{"formula": "Zn2PCl", "sg": "I-42d, No. 122", "xc": "HSE06", "calculated direct band gap [eV]": 3.09}
{"formula": "CdIn2As2Te", "sg": "P3m1, No. 156", "xc": "HSE06", "calculated direct band gap [eV]": 0.41, "bandgap calculated with spin–orbit coupling (SOC) [eV]": 0.19}
{"formula": "thallium scandium sulfide (TlScS2)", "sg": "R-3m, No. 166", "experimental value": "TlScS2 (P63/mmc): band gap = 1.51 eV (optical)", "xc": "HSE06", "calculated direct band gap [eV]": 2.56, "bandgap calculated with spin–orbit coupling (SOC) [eV]": 1.16}
{"formula": "sodium molybdenum telluride (Na2Mo3Te4)", "sg": "P-1, No. 2", "xc": "HSE06", "calculated direct band gap [eV]": 1.36, "bandgap calculated with spin–orbit coupling (SOC) [eV]": 1.25}
{"formula": "lithium gallium oxide (LiGaO2)", "sg": "Pna21, No. 33", "experimental value": "band gap = 5.6 eV (orthorhombic)", "xc": "r²SCAN+rVV10", "calculated direct band gap [eV]": 3.94}
{"formula": "K3TlPt2Te4", "sg": "C2", "xc": "HSE06", "calculated direct band gap [eV]": 1.85, "bandgap calculated with spin–orbit coupling (SOC) [eV]": 1.32}
{"formula": "K3ReO5", "sg": "P3121", "xc": "HSE06", "calculated direct band gap [eV]": 4.44, "bandgap calculated with spin–orbit coupling (SOC) [eV]": 4.34, "theoretical density [g/cm^3]": 4.00, "energy above the convex hull of competing phases [meV per atom]": -83}
{"formula": "GeSbTe3", "sg": "R-3", "xc": "HSE06", "calculated direct band gap [eV]": 0.54, "bandgap calculated with spin–orbit coupling (SOC) [eV]": 0.34}
{"formula": "Be2SnGe2As2Te", "sg": "P-4m2", "xc": "r2SCAN", "calculated direct band gap [eV]": 0.20}
{"formula": "sodium lanthanum niobium oxide (Na2LaNbO5)", "sg": "P4/nmm, No. 129", "xc": "HSE06", "calculated direct band gap [eV]": 4.67}
{"formula": "Cs6Sb2Se7", "sg": "P-1, No. 2", "xc": "HSE06+D3", "calculated direct band gap [eV]": 2.09, "bandgap calculated with spin–orbit coupling (SOC) [eV]": 2.04, "theoretical density [g/cm^3]": 4.49, "energy above the convex hull of competing phases [meV per atom]": 19}
{"formula": "zinc-blende AlP", "sg": "F-43m", "experimental value": "smallest direct gap = 3.6 eV (cubic, 4.2 K, at Γ point)", "xc": "HSE06", "calculated direct band gap [eV]": 4.17}
{"formula": "LiBaBO3", "sg": "P213, No. 198", "xc": "HSE06", "calculated direct band gap [eV]": 5.56}
{"formula": "strontium germanide (SrGe)", "sg": "P212121, No. 19", "xc": "HSE06", "calculated direct band gap [eV]": 0.71, "bandgap calculated with spin–orbit coupling (SOC) [eV]": 0.59}
{"formula": "Ra3(AsO4)2", "sg": "R-3m, No. 166", "xc": "HSE06", "calculated direct band gap [eV]": 6.04, "bandgap calculated with spin–orbit coupling (SOC) [eV]": 5.74}
{"formula": "lithium silver iodide (Li2AgI3)", "sg": "Cmc21, No. 36", "xc": "HSE06", "calculated direct band gap [eV]": 3.69}
{"formula": "Hf2N2Po", "sg": "C2/c", "xc": "HSE06", "calculated direct band gap [eV]": 1.49, "bandgap calculated with spin–orbit coupling (SOC) [eV]": 1.05, "theoretical density [g/cm^3]": 10.35, "energy above the convex hull of competing phases [meV per atom]": 4}
{"formula": "barium iridium oxide (Ba4IrO7)", "sg": "P-1, No. 2", "xc": "HSE06", "calculated direct band gap [eV]": 2.18}
{"formula": "PbMg31Zn8O40", "sg": "I4/m", "xc": "HSE06", "calculated direct band gap [eV]": 3.24, "bandgap calculated with spin–orbit coupling (SOC) [eV]": 3.05}
{"formula": "LaTa7O19", "sg": "P-6c2", "xc": "HSE06", "calculated direct band gap [eV]": 4.72}
{"formula": "Mg3Be2Mo2N6", "sg": "P-3m1", "xc": "HSE06", "calculated direct band gap [eV]": 2.59, "bandgap calculated with spin–orbit coupling (SOC) [eV]": 1.33}
{"formula": "BiSiAsO5", "sg": "P21, No. 4", "xc": "HSE06", "calculated direct band gap [eV]": 5.20, "bandgap calculated with spin–orbit coupling (SOC) [eV]": 4.47}
{"formula": "strontium bismuth oxide (SrBi2O4)", "sg": "I4/mmm, No. 139", "experimental value": "SrBi2O4 (C2/m): density = 7.392 g/cm³ (from XRD lattice parameters)", "xc": "r²SCANh", "calculated direct band gap [eV]": 1.96, "bandgap calculated with spin–orbit coupling (SOC) [eV]": 1.34, "theoretical density [g/cm^3]": 7.49, "energy above the convex hull of competing phases [meV per atom]": 79}
{"formula": "MgInAlAs2Te", "sg": "P63mc", "xc": "HSE06", "calculated direct band gap [eV]": 1.70, "bandgap calculated with spin–orbit coupling (SOC) [eV]": 1.53}